First-principles data

SrCaSi (F-43m) by hybrid DFT (HSE06) => lowest Γ-point phonon frequency excluding acoustic modes (imaginary reported as negative) 158.6 cm^-1
CaCdOS (P6_3mc), at the lattice parameters of CaCdOSe by hybrid DFT (HSE06) => calculated minimum vertical band gap 2.632 eV
PbS (lead sulfide) (P2_1/m), under 1.5 GPa by DFT (r2SCAN) => lowest Γ-point phonon frequency excluding acoustic modes (imaginary reported as negative) 34.19 cm^-1
Mo3W5 (I-4m2) by PET-OMAD-S (machine-learned potential) => V/N 15.6 Å^3/atom
TiPd2Zn (I4/mmm) by DFT (LDA) (remark: doubtful: it includes the strain energy of another functional's geometry) => formation energy from the elements -0.65 eV atom⁻¹
wurtzite gallium antimonide (P6_3mc) by DFT (r2SCAN) (remark: without LO-TO splitting) => maximum zone-center phonon frequency (no LO-TO splitting) 224 cm^-1 [experiment: GaSb (zinc blende, F-43m): highest zone-centre phonon = 225.6 cm⁻¹ (Raman scattering)]
Co2FeAl (Fm-3m), -2% biaxial strain in the (001) plane by rMS-RPBEl => magnetic moment per atom 1.25 Bohr magnetons per atom [experiment: unstrained Co2FeAl (L2_1, Fm-3m): saturation moment per atom = 1.23 μB]
TiVMo2O6 (R3), +3.6% biaxial strain parallel to (0001), zero out-of-plane strain by DFT-PBEsol (remark: doubtful: it relaxed to a cell whose proportions differ from the given one's by over 8%) => density of states N(E) averaged over approximately E_F ± 0.2 eV 0.487 states/eV per atom, spin polarization around the Fermi energy -54.75 %, highest spin magnetic moment among all atomic sites 1.263 μ_B, E_strain 34.25 meV atom⁻¹, mean biaxial stress (tension positive) 13.77 GPa
Ba2ScO3 (Immm), [001] axis strained uniaxially by -0.75% by DFT (r2SCAN) => V/N 18.4 Å^3/atom
SnSi3Ge4 (R3m) by DFT-PBEsol => calculated band gap 0.00 eV
MoRh2Al (I4/mmm) by DFT-PBEsol => formation energy from the elements -0.43 eV atom⁻¹
AuCuCoSn (P3m1), under 10 GPa by hybrid DFT (HSE06) => calculated band gap 0.00 eV
ZrTeHI (R3m) by DFT (LDA) => G_Hill 26.10 GPa, modulus of elasticity (Hill average) 64.45 GPa, C11 139.4 GPa, C12 33.76 GPa, C13 10.97 GPa
CaZn2In (P4/mmm) by GAM => formation energy from the elements -0.06 eV atom⁻¹
CaAg2GeS4 (I222), uniaxially strained by +1.5% along [100], zero transverse strain by GW (G0W0@HSE06) => calculated minimum vertical band gap 2.352 eV
Y2Sc2InN5 (Immm) by PET-OMAD-S (machine-learned potential) => formation energy from the elements -1.50 eV atom⁻¹
PbSnSSe (Pmm2) by DFT (LDA) (remark: without LO-TO splitting) => maximum zone-center phonon frequency (no LO-TO splitting) 135 cm^-1
chalcostibite CuSbS2 (Pnma), -1.5% biaxial strain in the (001) plane by DFT-PBEsol => V/N 19.7 Å^3/atom [experiment: unstrained CuSbS2 (Pnma): volume = 20.70 Å³/atom (diffraction)]
In2Al3P2As3 (R3m) by DFT (r2SCAN) => effective mass of electrons 0.36 m₀
In4NPAs2 (P-4m2) by DFT-PBEsol => lowest Γ-point phonon frequency excluding acoustic modes (imaginary reported as negative) 42.36 cm^-1
La2PdIrIn4 (Amm2) by DFT (LDA) => calculated band gap 0.00 eV
Ga4PAs3 (Amm2) by PET-OMat-S (machine-learned potential) => V/N 23.1 Å^3/atom
In2SnBi2 (C2/m) by rev-vdW-DF2 (remark: without LO-TO splitting) => maximum zone-center phonon frequency (no LO-TO splitting) 102 cm^-1
Y4P3Sb (Cmmm) by OFR2 => V/N 23.9 Å^3/atom
CdZn4S5 (R3m), shear strain of +5.4% between the [0001] and [11-20] directions by optB86b-vdW => calculated band gap 1.47 eV [experiment: CdZn4S5 (alloy, F-43m): band gap = 3.25 eV (film, 190 nm, optical absorption)]
BaNi3Li2 (P6/mmm) by HSE12s => lowest Γ-point phonon frequency excluding acoustic modes (imaginary reported as negative) 28.71 cm^-1
Y2IrSi (Amm2), uniaxially strained by +2% along [001], zero transverse strain by hybrid DFT (HSE06) => density of states N(E) averaged over approximately E_F ± 0.2 eV 0.476 states/eV per atom, average band velocity magnitude at E_F 3.817 10⁵ m/s, E_strain 3.507 meV atom⁻¹, longitudinal stress in uniaxial tension (+) or compression (−) 2.475 GPa
WTiC (P-3m1) by DFT-PBEsol => V/N 12.4 Å^3/atom
Ta3RuV2N6 (P-6) by DFT-PBEsol => V/N 10.4 Å^3/atom
Ba2Al (I4/mmm) by PET-MAD-S 1.6 (machine-learned potential) => C44 7.79 GPa, VRH Poisson's ratio 0.201, longitudinal sound speed in the polycrystalline material 2.430 km/s, transverse wave speed c_T in a polycrystalline solid 1.487 km/s, elastic-constant Debye temperature T_D 137.5 K
w-boron arsenide, [0001] axis strained uniaxially by -1.5% by GFN1-xTB (tight binding) => V/N 12.9 Å^3/atom [experiment: unstrained BAs (F-43m): volume = 13.63 Å³/atom (diffraction)]
Hf2NbC3 (P-3m1) by DFT (r2SCAN) => formation energy from the elements -1.01 eV atom⁻¹